1. titanium disulfide (space group R3m), fixed TiSe2 cell: HSE06+D3(BJ) computed electronic band gap 0.64 eV [lab value: unstrained TiS2 (CdI2 type, P-3m1): band gap = 0.3 eV (single crystal)]
2. ScAl2N3 (space group Imm2): PET-OMat-S (machine-learned potential) incompressibility 168 GPa
3. YSc2InN4 (space group P4mm), +2.25% biaxial strain in the (001) plane: PBE0 computed Eg (direct) 2.206 eV
4. Sc2O2S (space group P-3m1): GW (G0W0 from PBEsol) computed electronic band gap 3.88 eV
5. Ca2VO4 (space group Fd-3m): r²SCAN+D3(BJ)-ATM formation energy -2.96 eV per atom
6. Ta6CN5 (space group R32): DFT (PBEsol) frequency of the lowest Γ-point optical mode (negative values denote imaginary frequencies) 151.9 cm-1, phonon-limited basal-plane resistivity at 300 K 18.03 micro-ohm cm, e-ph resistivity at 300 K (I ∥ c) 50.41 micro-ohm cm, λe-ph 0.237, 300 K electron mean free path 7.593 nm
7. InAl3AsSb3 (space group Cm), pressure: 3 GPa: PBEsol+D3(BJ) computed Eg (direct) 0.468 eV
8. MnRuNiAl (space group F-43m): SevenNet-0 (machine-learned potential) (remark: without LO-TO splitting) highest-frequency Γ mode without LO–TO splitting 284 cm-1
9. Cu2ZnSiS4 (space group Pc), -1% uniaxial strain along [100]: DFT (PBEsol) mean atomic volume 17.5 Å^3/atom [lab value: unstrained Cu2ZnSiS4 (Pmn21): volume = 18.26 Å³/atom (296 K, diffraction)]
10. NaZnSb (space group F-43m): MACE-MPA-0 (machine-learned potential) (remark: without LO-TO splitting) highest-frequency Γ mode without LO–TO splitting 203 cm-1
11. ScTiCu4In2 (space group P4/mmm): DFT-LDA N(E) within ~0.2 eV of EF 0.322 states/eV per atom
12. Ca2HfZrSb4 (space group P2/m): PET-OMat-S (machine-learned potential) frequency of the lowest Γ-point optical mode (negative values denote imaginary frequencies) 46.64 cm-1
13. ScGe2InSeS4 (space group Cm): DFT-LDA mean atomic volume 20.8 Å^3/atom
14. Li7O2Cl3 (space group I4/mmm), fixed Li7O2Br3 cell: HSE06 hybrid DFT computed electronic band gap 5.93 eV
15. ordered NbGe0.25Sn0.75 (space group P-43m): r2SCAN meta-GGA formation energy 1.18 eV per atom
16. Ba2CaTe3 (space group P-3m1): DFT (PBEsol) c13 26.27 GPa, c33 53.16 GPa, c44 28.13 GPa, ν (Hill average) 0.265, longitudinal acoustic velocity (polycrystalline average) 3.455 km/s, S-wave velocity of the polycrystalline material 1.955 km/s
17. BaAuIn3 (space group I4mm): r2SCAN meta-GGA lattice parameter along the a axis 4.813 Å, lattice constant c 12.04 Å, density 8.078 g/cm^3, average nearest-neighbor distance ⟨dNN⟩ 2.956 Å
18. SrMgZn2Ge2 (space group P-3m1): HSE06 hybrid DFT N(E) within ~0.2 eV of EF 0.106 states/eV per atom, isotropic shear modulus μ (Hill approximation) 25.34 GPa, VRH-averaged elastic modulus E 65.60 GPa, c11 125.8 GPa, c12 51.45 GPa, c13 27.42 GPa
19. MgCdHg2S4 (space group I-42m): HSE06 hybrid DFT (remark: without LO-TO splitting) highest-frequency Γ mode without LO–TO splitting 331 cm-1
20. Al6BAs7 (space group R3m): DFT (PBEsol) incompressibility 76 GPa
21. beta-niobium monohydride: DFT (PBEsol) (remark: without LO-TO splitting) highest-frequency Γ mode without LO–TO splitting 1528 cm-1
22. 1T-niobium diselenide (space group P-3m1): rVV10 (remark: without LO-TO splitting) highest-frequency Γ mode without LO–TO splitting 289 cm-1
23. Pd8Te (space group I4/mmm), uniaxial [001] strain of -1%: r2SCAN meta-GGA lattice parameter along the a axis 8.355 Å, lattice constant c 4.011 Å, density 11.61 g/cm^3, average nearest-neighbor distance ⟨dNN⟩ 2.770 Å, distance from palladium to the closest atom in its first coordination shell 2.763 Å, maximum first-shell bond length around palladium 2.826 Å
24. ZnHfN2 (space group P3m1): QSGW computed Eg (direct) 3.934 eV
25. BaLaHf2O6 (space group P4/mmm): MACE-MPA-0 (machine-learned potential) c44 59.79 GPa, ν (Hill average) 0.298, longitudinal acoustic velocity (polycrystalline average) 5.599 km/s, S-wave velocity of the polycrystalline material 3.005 km/s, θD from elastic constants 410.1 K
26. Cs2ZnF5 (space group P4/mmm), +1% isotropic strain within the (001) plane: DFT (PBEsol) E_strain 0.431 meV per atom, half-trace of the in-plane stress tensor (compression negative) 0.294 GPa
27. BeZnGe2As4 (space group I-4): r2SCAN meta-GGA computed Eg (direct) 1.176 eV
28. BaCdSn (space group Imm2): DFT (PBEsol) (remark: doubtful) ρ(300 K) 68.1 micro-ohm cm
29. ZrZnAl2 (space group P4/mmm), fixed ZrAuAl2 cell: optB88-vdW N(E) within ~0.2 eV of EF 0.261 states/eV per atom
30. Ti6CuPd (space group Pm-3): HSE06 hybrid DFT computed electronic band gap 0.00 eV
31. LiIrSSe (space group R3m): HSE06 hybrid DFT density 6.160 g/cm^3, average nearest-neighbor distance ⟨dNN⟩ 2.338 Å, lattice parameter along the a axis 3.702 Å, lattice constant c 21.14 Å, mean first-shell distance ⟨R⟩ for the Li site 2.260 Å
32. Ti3Se2 (space group I4/mmm): HISS computed electronic band gap 0.00 eV